formula	symmetry	system	measured	method	remark	result
Ga3AlSb3As	Cm	-	-	PET-OMAD-S (machine-learned potential)	-	K0 52 GPa
SrMgAsBr	P4/nmm	-	-	MACE-MPA-0 (machine-learned potential)	without LO-TO splitting	highest phonon wavenumber at q = 0 (without LO–TO splitting) 237 1/cm
α-quartz GeO2	P3121	(0001)-plane biaxial strain: -3%	unstrained GeO2 (P42/mnm): electronic permittivity = 4.4 (along c); unstrained GeO2 (hexagonal, P3121): size of the birefringence = 0.04; unstrained GeO2 (quartz, P3121): refractive index = 1.735	r²SCAN+D3(BJ)	-	minimum optical phonon frequency ω_min at the Γ point (imaginary modes negative) 137.5 1/cm; mean electronic dielectric constant ε∞ 3.069; static refractive index n(0) averaged over directions 1.752; double refraction (ne − no) 0.046
TlHCl2	R-3m	-	-	LDA	-	formation enthalpy -0.8 eV per atom
Zr3CoNi2Al3	P-62m	-	-	PET-OMat-S (machine-learned potential)	-	stiffness matrix element C44 80.58 GPa; VRH Poisson's ratio 0.318; polycrystalline longitudinal sound velocity 5.769 km/s; shear sound speed (polycrystalline) 2.982 km/s; Debye temperature derived from elastic moduli 394.9 K
Mg2ScAg	F-43m	-	-	rev-vdW-DF2	-	volume 20 Å³/atom
Hf2ZrTiO8	Cmm2	(001)-plane biaxial strain: -1.2%	-	r2SCAN	-	static relative permittivity 54
Zr8AgAuIn2	C2/m	(001)-plane biaxial strain: +2%	-	HISS+SOC	-	volume 22 Å³/atom
FeC2N2S2	C2/m	-	ordered moment = 4.95 μB (for Fe, 10 K, neutron powder diffraction)	LDA	not the ground state	density of electronic states g(E) within roughly 0.2 eV on either side of the Fermi level 0.634 states/eV per atom; near-EF spin polarization -75.69 %; largest single-site spin moment (m_max) 3.339 μB
Ag4SiGeTe6	Cm	-	-	PBE0	doubtful: the k-mesh, or the interpolation on it, may be too coarse	theoretical lowest direct bandgap 0.606 eV
CaAuAs	I41md	-	-	PET-OMAD-S (machine-learned potential)	-	Hill shear modulus 22.00 GPa; Young's modulus (Voigt–Reuss–Hill average) 59.70 GPa; energy relative to the P63mc phase 60.42 meV per atom; VRH Poisson's ratio 0.357; polycrystalline longitudinal sound velocity 3.587 km/s; shear sound speed (polycrystalline) 1.694 km/s
YHfAg4	Cmmm	-	-	r2SCAN	-	λ 0.149; mean free path le of conduction electrons at room temperature 15.71 nm